DFT results

| Compound | Space group | System | Theory | Computed band gap Eg [eV] | measured |
|---|---|---|---|---|---|
| hexagonal diamond Si | - | - | HSE06 | 1.00 | band gap = 1.2 eV (4-layer polytype, optical transmission) |
| RuBC | P-6m2 | on the lattice of FeBC | PBEsol | 0.00 | - |
| KSn₂PCl₆ | P4/mmm, tetragonal | - | WC | 0.00 | - |
| WSnTe4 | P3m1 | - | rVV10 | 0.00 | - |
| Na₂LiFeF₆ | P3̄m1, trigonal | - | r²SCAN | 2.61 | - |
| Mo₂Pt₃Pd | Pmm2, orthorhombic | biaxially strained by +1% in the (001) plane | LDA (VWN) | 0.00 | - |
| Cu₂InScO₄ | P3̄m1, trigonal | - | HSEsol | 2.06 | - |
| Rb₂AgSb | Cmcm, orthorhombic | - | HSE06@PBE | 1.79 | - |
| Sn₃SSe₅ | P3m1, trigonal | - | HSE06 | 1.10 | Sn3SSe5 (alloy, P-3m1): optical gap = 1.41 eV (300 K, piezoreflectance) |
| cubic SrSnO₃ | Pm3̄m, cubic | under 3 GPa pressure | PBE | 1.21 | SrSnO3 (Pnma) at ambient pressure: optical gap = 4.1 eV (roughly, an indirect gap, at an unstated temperature) |
| PbZnSnSe4 | I-4 | +2% uniaxial strain along [001] | PBEsol | 0.57 | - |
| InGaS₃ | R3c, rhombohedral | - | SCAN | 0.74 | InGaS3 (P61): band gap = 2.73 eV (imaging spectroscopic ellipsometry) |
| SrPbF₄ | R3̄m, rhombohedral | (0001) biaxial strain, ε∥ = +2%, ε⊥ = 0 | HSE06@PBE | 6.05 | - |
| gamma-CuBr | F-43m | +1% uniaxial strain along [111] | optB86b-vdW | 0.45 | unstrained CuBr (F-43m): band gap = 2.94 eV (298 K) |
| monoclinic CoGe | - | biaxially strained by +1.6% in the (001) plane | PBE | 0.00 | unstrained CoGe (P213): band gap = 0 eV (metallic, no gap) |
| YPt₂InP | P4/nmm, tetragonal | under 15 GPa pressure | PBEsol | 0.00 | - |